DFT results

monoclinic Bi2Sb2SeTe5 (Cm, No. 8) by PBE+D3(BJ) → volume per atom 31.0 Å³/atom
cubic perovskite strontium titanium trioxide, +2% uniaxial strain along [110] by rigid-ion Morse (force field) → volume per atom 12.2 Å³/atom [experiment: unstrained SrTiO3 (Pm-3m): volume = 11.91 Å³/atom (diffraction)]
wurtzite aluminium nitride (P63mc, No. 186), -1.5% biaxial strain in the (0001) plane by MEAM (force field) → volume per atom 10.3 Å³/atom [experiment: unstrained AlN (P63mc): volume = 10.43 Å³/atom (diffraction)]
rhombohedral Zn7S4Se3 (R3m, No. 160), -0.75% biaxial strain in the (0001) plane by Stillinger-Weber (force field) → volume per atom 21.0 Å³/atom
monoclinic Ge2Sc2STe4 (Cm, No. 8) by r2SCAN → volume per atom 28.3 Å³/atom
trigonal FeCo3 (P-3m1, No. 164), P-3m1 order with 25% unlike pairs by PBE → volume per atom 11.1 Å³/atom
hexagonal FeHI (P63/mmc, No. 194) by SevenNet-0 (machine-learned potential) (remark: not the ground state; doubtful: it relaxed to a cell whose proportions differ from the given one's by over 8%) → volume per atom 18.5 Å³/atom
tetragonal Sr2ZrSnO6 (P4/mmm, No. 123) by PBE → volume per atom 14.2 Å³/atom
β-Ge3N4 (P63/m) by MACE-MPA-0 (machine-learned potential) → volume per atom 12.7 Å³/atom
monoclinic Sn2GeSi3N8 (Pm, No. 6), +1% biaxial strain in the (001) plane by PBEsol → volume per atom 12.8 Å³/atom
tetragonal MgSnSTe (P4/mmm, No. 123), at 1.5 GPa by MACE-MPA-0 (machine-learned potential) → volume per atom 25.3 Å³/atom
KTiS2 (R-3m), -3% biaxial strain in the (11-20) plane by PBE → volume per atom 20.2 Å³/atom
tetragonal hafnium(IV) sulfide (P42/nmc, No. 137) by LDA → volume per atom 19.3 Å³/atom
tetragonal BaSnO2S (P4/mmm, No. 123), at 6 GPa by LDA → volume per atom 16.7 Å³/atom
bcc Fe (Im-3m) by PBE → volume per atom 11.3 Å³/atom [experiment: volume = 11.64 Å³/atom (10 K, diffraction)]
w-BN (P63mc) by LDA → volume per atom 5.8 Å³/atom [experiment: BN (F-43m): volume = 5.91 Å³/atom (diffraction)]